| Formula | Space group | Case | Functional | Remark | Result | expt. |
|---|---|---|---|---|---|---|
| MnBi2Te4 | R-3m | sheet, 1 layer | TPSS | - | E_vac − E_VBM 4.75 eV | - |
| orthorhombic Sn2GeSiO8 | Cmm2 | neutral native O interstitial, 24-atom supercell, elemental reference states | SevenNet-0+D3(BJ) (machine-learned potential) | - | formation energy 2.25 eV | - |
| trigonal Li2FCl | P3m1 | (11-20) surface, t_film = 7.1 Å | r2SCAN0+D4 | - | E_vac − E_VBM 8.87 eV | - |
| monoclinic SnTiS4 | P2/m | atomically thin sheet, layer number N = 1 | LDA | - | electronic density of states near the Fermi level (within about 0.2 eV) 0.157 states/eV per atom | - |
| orthorhombic Cu2SO4 | Fddd | atomically thin sheet, 3-layer slab | r2SCAN+D4 | - | E_vac − E_VBM 5.15 eV | - |
| tetragonal Ta2Si | I4/mcm | (101) surface, t_film = 3.9 Å | PBEsol | - | average nearest-neighbor distance 2.579 angstrom; film thickness (nucleus to nucleus) 2.381 angstrom; shortest interatomic distance 2.508 angstrom | - |
| trigonal HfCu2P2 | P-3m1 | (0001) surface, t_film = 12.1 Å | RPBE | doubtful: it includes the strain energy of another functional's geometry | surface energy σ 0.48 J m-2 | - |
| orthorhombic SrSi6N8 | Imm2 | - | PBE+D3 | - | computed largest energy gap near the Fermi level 3.261 eV; computed HOMO-LUMO energy gap ΔEHL 3.261 eV | band gap 3.6 eV (powder, diffuse reflectance edge) |